Computed values

1. rutile SnO2 [P42/mnm, tetragonal], (0 0 1) surface, 6.4 Å film: PBE0@PBE electron affinity 5.52 eV [experimental value: SnO2 (P42/mnm): electron affinity 4.8 eV]
2. CdZnSeTe [R3m], (11-20) surface, 8.6 Å film: hybrid DFT (HSE06) electron affinity 3.56 eV
3. reidite (ZrSiO4) [I41/a], (001) surface, 10.5 Å film: HSE06@PBE electron affinity 2.46 eV
4. InGaN2 [P3m1], (11-20) surface, 10.1 Å film: DFT-PBEsol electron affinity 4.68 eV
5. ZrHfSe4 [C2/m, monoclinic], 2D form, 2 layers: DFT (LDA) electron affinity 5.45 eV
6. rock-salt BaO, (0 0 1) surface, 8.2 Å film: WC electron affinity 0.33 eV [experimental value: BaO (Fm-3m): electron affinity 0.57 eV (powder, quoted from Tsou and Hensley)]
7. wurtzite CdS [P63mc], (11-20) surface, 6.3 Å film: DFT-PBE electron affinity 4.10 eV [experimental value: CdS (P63mc): electron affinity 4.5 eV (approximate value)]
8. InBP2 [R3m], (11-20) surface, 3.6 Å film: DFT-PBEsol electron affinity 4.23 eV
9. In3P2As [P3m1], (11-20) surface, 4.3 Å film: DFT-PBE electron affinity 3.56 eV
10. HgCd2Mg2S5 [R3m, rhombohedral], (11-20) surface, 6.1 Å film: DFT-PBEsol electron affinity 3.97 eV
11. Sn3Se2S4, 2D form: PBE0@PBE electron affinity 4.70 eV
12. alpha-SnO, 2D form, 2 layers: DFT (r2SCAN) electron affinity 3.46 eV [experimental value: SnO (P4/nmm): electron affinity 3.8 eV (printed film about 4 nm thick, UPS)]
13. 4H-Ge [P63/mmc, hexagonal], (0001) surface, 6.7 Å film, hydrogen-capped: DFT (LDA) electron affinity 3.24 eV
14. GaInSb2 [P3m1, trigonal], (11-20) surface, 9.1 Å film: DFT (r2SCAN) electron affinity 3.84 eV
15. rock-salt BaS, (0 0 1) surface, 12.9 Å film: DFT (r2SCAN) electron affinity 1.90 eV [experimental value: BaS (cubic, Fm-3m): electron affinity 0.84 eV (800 K)]
16. thortveitite-type Cd2As2O7 [C2/m, monoclinic], (1 1 0) surface, 10.9 Å film: r2SCAN+rVV10 electron affinity 5.09 eV